Simulation summary

Calculations on orthorhombic Cr2CaB6 (No. 71) with r2SCAN yield a volume per atom of 9.3 Å^3/atom. Calculations on monoclinic Se2S2Cl2 (No. 15) with r2SCAN+D4 yield a volume per atom of 29.5 Å^3/atom. Calculations on Si3P2 (C2/m) with HSE06 yield a calculated direct band gap of 1.71 eV. With r2SCAN, we obtain for CsKAsP2 (Fmmm) an E_f of -0.56 eV/atom. With time-dependent LDA, we obtain for orthorhombic BaCl2 (No. 62) a position of the main maximum of −Im(1/ε) in TD-DFT of 24.2 eV. Calculations on trigonal AlSiCN (No. 156) with HSE06 yield a calculated direct band gap of 5.40 eV. Calculations on hexagonal RbAs4O6Br (No. 191) with the Wannier-Mott model (on r2SCAN's masses and permittivity) yield a Wannier–Mott exciton Rydberg energy Ry* of 0.441 eV and an effective Bohr radius of the Mott-Wannier exciton of 4.4 angstrom. Calculations on Li2CaSnSe4 (I-42m) with HSE06 yield a calculated direct band gap of 2.66 eV. With r2SCAN, we obtain for triclinic ZnCd6Tm2 (No. 2) (remark: 4f moments left out) a net spin moment of 0.00 Bohr magnetons per atom. With r2SCAN, of the electrons alone, at long wavelengths, we obtain for rhombohedral NiCaO3 (No. 148) a refractive index (RI) of 2.620 and an optical birefringence of 0.561. With PBEsol, we obtain for MgPtIn (F-43m) (wavelength: 633, thickness: 10) a minimum ħω_p over polarizations of 7.10 eV, a ratio of the two largest principal plasma energies (smaller/larger) of 1, a reflectance (633 nm) of 82 %, a −Re(ε)/Im(ε) at a wavelength of 633 nm of 2.11, a CIELAB L* of 89 and an a* (CIE 1976 L*a*b*) of -2. With PBEsol, quasi-harmonic to first order, we obtain for tetragonal Bi2InNa (No. 123) an average linear thermal expansion coefficient at 300 K (PBEsol) of 26.9 10⁻⁶/K and a PBEsol Grüneisen parameter γ at 300 K of 2.13. With a calculation of effective masses (r2SCAN on HSE06's structure, without spin-orbit coupling), we obtain for CdGeO3 ilmenite (R-3) a lowest hole effective mass in any crystal direction of 2.30 m_0, a hole effective mass in the heaviest direction of 3.59 m_0, an energy separation between the highest and second-highest valence bands at the VBM k-point of 0.36 eV, a smallest r2SCAN-calculated vertical energy difference between the electron band and the next band near the CB edge of 4.23 eV and a minimum VB1–VB2 splitting over states near the VBM of 0.00 eV. With PBEsol with the coupling to phonons, we obtain for cubic KB6 (No. 221) a γ of 4.02 mJ/(mol K²). Calculations on a (111)-oriented cubic Ru3TaC surface (No. 221) with PBEsol yield a γ_surf of 2.23 J/m2. In experiments on GaBaSiH (P3m1), the volume is 21.11 Å³/atom (diffraction). Calculations on trigonal GaBaSiH (No. 156) with HSE06 yield a volume per atom of 20.7 Å^3/atom.